{"formula": "Ga2AlAs3", "sg": "Imm2, No. 44", "case": "-0.8% uniaxial strain along [010]", "xc": "PBE", "remark": "without LO-TO splitting", "highest phonon wavenumber at q = 0 (without LO–TO splitting) [cm^-1]": 348}
{"formula": "InAlAsSb", "sg": "Pmm2, No. 25", "case": "+0.75% biaxial strain in the (100) plane", "xc": "PBE", "remark": "without LO-TO splitting", "highest phonon wavenumber at q = 0 (without LO–TO splitting) [cm^-1]": 312}
{"formula": "wurtzite boron nitride", "case": "+3% uniaxial strain along [0001], other dimensions held", "xc": "PBE+D3(BJ)", "remark": "without LO-TO splitting", "highest phonon wavenumber at q = 0 (without LO–TO splitting) [cm^-1]": 1097, "measured": "unstrained BN (hexagonal, P63/mmc): highest zone-centre phonon = 1370 cm⁻¹ (Lorentz oscillator parameters from literature infrared data)"}
{"formula": "TaNi3GeSi3", "sg": "Pm", "xc": "MACE-MPA-0 (machine-learned potential)", "remark": "doubtful: it relaxed to a cell whose proportions differ from the given one's by over 8%; without LO-TO splitting", "highest phonon wavenumber at q = 0 (without LO–TO splitting) [cm^-1]": 365}
{"formula": "cubic Li3Bi", "sg": "Fm-3m", "case": "-0.75% uniaxial strain along [111]", "xc": "r2SCAN", "remark": "without LO-TO splitting", "highest phonon wavenumber at q = 0 (without LO–TO splitting) [cm^-1]": 323}
{"formula": "SiGeO4", "sg": "Cmmm", "xc": "PBE", "remark": "without LO-TO splitting", "highest phonon wavenumber at q = 0 (without LO–TO splitting) [cm^-1]": 846}
{"formula": "4H-germanium carbide", "sg": "P6_3mc, No. 186", "case": "+2% biaxial strain in the (0001) plane", "xc": "GFN1-xTB (tight binding)", "remark": "without LO-TO splitting", "highest phonon wavenumber at q = 0 (without LO–TO splitting) [cm^-1]": 675}
{"formula": "wurtzite beryllium oxide", "case": "+1% biaxial strain in the (0001) plane", "xc": "PBEsol", "remark": "without LO-TO splitting", "highest phonon wavenumber at q = 0 (without LO–TO splitting) [cm^-1]": 859, "measured": "unstrained BeO (bromellite, P63mc): highest zone-centre phonon = 1097 cm⁻¹ (Raman)"}
{"formula": "PtFeCo3Ni3", "sg": "P4mm", "xc": "PET-OMat-S (machine-learned potential)", "remark": "without LO-TO splitting", "highest phonon wavenumber at q = 0 (without LO–TO splitting) [cm^-1]": 258}
{"formula": "anatase HfO2", "sg": "I41/amd", "case": "+1.2% shear strain between [110] and [001]", "xc": "PBEsol", "remark": "without LO-TO splitting", "highest phonon wavenumber at q = 0 (without LO–TO splitting) [cm^-1]": 658, "measured": "unstrained HfO2 (P21/c): highest zone-centre phonon = 773 cm⁻¹ (Raman scattering)"}
{"formula": "CdO (cadmium oxide)", "sg": "F-43m, No. 216", "xc": "CHGNet 0.3.0 (machine-learned potential)", "remark": "without LO-TO splitting", "highest phonon wavenumber at q = 0 (without LO–TO splitting) [cm^-1]": 316, "measured": "CdO (rocksalt, Fm-3m): highest zone-centre phonon = 262 cm⁻¹ (infrared measurements)"}
{"formula": "La2ScAlO6", "sg": "P4/mmm, No. 123", "xc": "PBEsol", "remark": "without LO-TO splitting", "highest phonon wavenumber at q = 0 (without LO–TO splitting) [cm^-1]": 754}
{"formula": "CuAu-ordered silver indium selenide", "sg": "P-4m2, No. 115", "case": "+3% biaxial strain in the (110) plane, other dimensions held", "xc": "PBEsol", "remark": "without LO-TO splitting", "highest phonon wavenumber at q = 0 (without LO–TO splitting) [cm^-1]": 191, "measured": "unstrained AgInSe2 (I-42d): highest zone-centre phonon = 219 cm⁻¹ (single crystal, polarised far-infrared reflectivity at room temperature)"}
{"formula": "NbRu2Pt", "sg": "Fm-3m, No. 225", "xc": "PBEsol", "remark": "without LO-TO splitting", "highest phonon wavenumber at q = 0 (without LO–TO splitting) [cm^-1]": 149}
{"formula": "Cd3Se2Te", "sg": "P3m1, No. 156", "case": "+2% biaxial strain in the (0001) plane", "xc": "PBEsol", "remark": "without LO-TO splitting", "highest phonon wavenumber at q = 0 (without LO–TO splitting) [cm^-1]": 185}
{"formula": "ordered Sn0.25Si0.75", "sg": "R3m, No. 160", "xc": "CHGNet 0.3.0 (machine-learned potential)", "remark": "without LO-TO splitting", "highest phonon wavenumber at q = 0 (without LO–TO splitting) [cm^-1]": 320}